DFT results

r2SCAN+rVV10 run on Mg2Sn2As3P [C2] finished: calculated band gap = 1.18 eV
r²SCAN run on Ra4SnBi [I4mm] finished: net spin moment = 0.07 μB per atom
r²SCAN run on DyNiSi [Pnma] finished: formation enthalpy = -0.85 eV/atom
r²SCAN run on molybdenum trioxide (MoO3) [P6_3/m], (10-10) surface, another cut finished: surface energy γ = 0.23 J m-2
Boltzmann equation in r2SCAN+rVV10, with Al's mass set to 63.2 run on 2H-aluminum nitride, temperature: 300, grain: 20, mass of: Al, mass: 63.2 finished: coherence fraction κC/(κP + κC) at room temperature from r2SCAN BTE calculations with one element's mass modified = 0.03 %, four-phonon scattering fraction for heat-carrying modes at room temperature from the Boltzmann transport equation with r2SCAN and an altered atomic mass for one element = 4.5 %, mean free path Λ50 at which the normalized cumulative κ_lat reaches 0.5 (r²SCAN BTE, one element's mass modified, T = 300 K) = 389.4 nm, r2SCAN phonon thermal conductivity in the a direction at room temperature from Boltzmann transport theory with one element's mass artificially altered = 310.77 W/m-K, κL along b at room temperature (r2SCAN, phonon BTE, modified mass for one element) = 310.77 W/m-K, c-axis lattice thermal conductivity at room temperature from the Boltzmann transport equation in r2SCAN with the atomic mass of one element altered = 284.15 W/m-K
r2SCAN+rVV10 run on Ba8AgP5 [P21/m] finished: bulk modulus K = 28 GPa
perturbation theory (r2SCAN) run on NiAs-type magnesium polonide finished: ion-clamped dielectric constant passed to AMSET = 9.9
r²SCAN run on V2CH [P-3m1] finished: phonon-limited resistivity at room temperature along the most conductive direction (r2SCAN) = 9.96 micro-ohm cm, maximum-to-minimum directional resistivity ratio from the r²SCAN functional = 1.35, r2SCAN electron-phonon resistivity at 77 K in the Ziman approximation = 0.60 micro-ohm cm, r2SCAN relative temperature coefficient of the electron-phonon resistivity, d(ln ρ)/dT, at room temperature = 0.485 % per K, electron transport lifetime τtr at room temperature (Drude model, r2SCAN) = 16.2 fs, intraband plasma energy at the r2SCAN level = 5.01 eV
r²SCAN run on WReB4 [P-6m2] finished: volume per atom = 9.3 Å^3/atom
r²SCAN run on Be4MoO7 [F-43m] finished: net spin moment = 0.00 μB per atom
r²SCAN run on TmYO2(O2) [Cm] finished: volume per atom = 12.5 Å^3/atom
r²SCAN run on CeCmO4 [P4/nmm] (remark: without scattering by electrons or spins) finished: κ_lat along the a axis at room temperature from the phonon Boltzmann equation in r2SCAN = 10.79 W/m-K, κL along b at room temperature (r2SCAN, phonon BTE) = 10.79 W/m-K, phonon thermal conductivity along the c axis at room temperature from r2SCAN Boltzmann transport calculations = 8.40 W/m-K, direction-averaged phonon thermal conductivity of the isotopically pure crystal at room temperature from the Boltzmann transport equation with r2SCAN = 10.00 W/m-K, maximum directional lattice thermal conductivity at room temperature from the Boltzmann transport equation with r2SCAN = 10.79 W/m-K
r²SCAN run on InSn4 [P6/mmm], (21-30) surface finished: vacuum work function = 4.13 eV
r²SCAN run on Pd2Be [R-3m] finished: net spin moment = 0.00 μB per atom
r2SCAN+DMFT at 600 K with a U on the anions run on MgV2O4 [I41/a], double counting: following, bands: r2scan, kelvin: 600, wavelength: 633 finished: DMFT-calculated reflectivity R at λ = 633 nm = 9 %, α(633 nm) from DMFT = 7.2 per μm, photon energy at α = 5 × 10⁴ cm⁻¹ for an insulator in DMFT = 1.7 eV, α_sol (200 nm insulator film, DMFT) = 48 %
r²SCAN run on FeCoSi2 (10-2) surface [P2_1] finished: vacuum work function = 4.74 eV
r²SCAN run on Tb2MgGe2 [P4/mbm] finished: bulk modulus K = 79 GPa
HSE06 run on TlBiO2 [P4mm] finished: calculated minimum direct band gap = 2.58 eV
a learned potential, on a structure that the potential relaxed and DFT didn't run on W2OsN [P6_3/mmc] finished: mean atomic volume of the structure optimised with a machine-learned potential and not with DFT = 12.42 Å^3/atom, ΔEf with both energy and relaxation from an ML potential instead of DFT = -0.153 eV/atom, MLP-predicted formation energy with respect to competing phases for a structure relaxed by the MLP only, without DFT = 36 meV atom⁻¹
r²SCAN run on CaMgMn2O4 [Pmn2_1] finished: formation enthalpy = -2.42 eV/atom
r2SCAN+U run on Cu2MnSnO4 [P2/m] finished: G-modulus = 42 GPa, Young's modulus E = 114 GPa
r²SCAN run on Sc2B2O [R-3m], spin-orbit: if heavy finished: r2SCAN resistivity of a square wire of width 8 nm at room temperature, including any spin-orbit correction = 31.7 micro-ohm cm
r2SCAN+U run on TiTa2O6 [P4_2/mnm], no spin finished: volume per atom = 11.5 Å^3/atom
r2SCAN+U run on NaFe4B2N2F10 [P2_1] finished: ρ = 3.58 g cm⁻³, energy relative to competing phases = 60 meV atom⁻¹
r²SCAN run on BC2P [Pna21], (110) surface finished: surface energy γ = 2.43 J m-2
r2SCAN+rVV10 run on Nd2BiO2 (103) surface [I4/mmm] finished: vacuum work function = 3.57 eV
r²SCAN run on Rb4SnO4 [P2_12_12_1], temperature: 300 finished: maximum directional lattice thermal conductivity at room temperature from the Boltzmann transport equation with r2SCAN = 0.52 W/m-K, direction-averaged phonon thermal conductivity of the isotopically pure crystal at room temperature from the Boltzmann transport equation with r2SCAN = 0.49 W/m-K, r2SCAN BTE 4ph share of heat-carrying phonon scattering at room temperature = 16.0 %, r2SCAN BTE mean free path Λ50 at 50% thermal conductivity accumulation at room temperature = 7.3 nm, κ_lat along the a axis at room temperature from the phonon Boltzmann equation in r2SCAN = 0.48 W/m-K, κL along b at room temperature (r2SCAN, phonon BTE) = 0.52 W/m-K
r²SCAN run on BeGa2O4 [R-3], temperature: 300 finished: phonon thermal conductivity along the c axis at room temperature from r2SCAN Boltzmann transport calculations = 19.44 W/m-K, ratio of lattice thermal conductivity to coefficient of linear thermal expansion at room temperature (r2SCAN) = 9.70 MW/m
HSE06 run on molybdenum diselenide (MoSe2) [P-6m2] finished: calculated band gap = 1.41 eV; vs experiment: MoSe2 (P-6m2): optical gap 1.55 eV (film, 1 layer, photoluminescence peak)
isotropic Eliashberg theory in r2SCAN run on Li3MgPd2H12 [P-4m2], spin-orbit: if heavy finished: isotropic Eliashberg Tc = 23.9 K
r²SCAN run on PtSnO4 [P2/m] finished: G-modulus = 48 GPa, Young's modulus E = 119 GPa
r2SCAN, from the optical spectrum run on Nb2ON2F [Fmmm] finished: ħω_p (Drude) = 2.89 eV